Computed values

Q: What does PET-OMAD-S (machine-learned potential) give for rhombohedral Zr3Mo3Si2 (R32, No. 155)?
A: The Hill-averaged shear modulus G_H is 79.68 GPa, the aggregate Young's modulus Y (VRH) is 205.8 GPa, the c11 is 267.2 GPa, the c12 is 115.2 GPa, the c13 is 112.3 GPa and the c33 is 264.3 GPa.

Experiment gives unstrained CuInSSe (I-42d) a band gap of 1.25 eV (powder, diffuse reflectance).
Q: What does GGA-PBE give for rhombohedral CuInSSe (R3m, No. 160) (uniaxially strained by +1% along [11-20], zero transverse strain) (remark: doubtful: the gap is so narrow that the bands may be crossed or inverted)?
A: The calculated bandgap energy is 0.02 eV.

Q: What does GGA-PBEsol give for ScInSi2O7 (C2)?
A: The hole conductivity effective mass (directional harmonic mean) is 2.250 m0.

Q: What does PET-OMat-S (machine-learned potential) give for ε-tantalum nitride (P-62m, No. 189) (+1% (0001) biaxial strain)?
A: The E_strain is 4.566 meV atom⁻¹ and the avg. in-plane stress (+ = tension) is 6.218 GPa.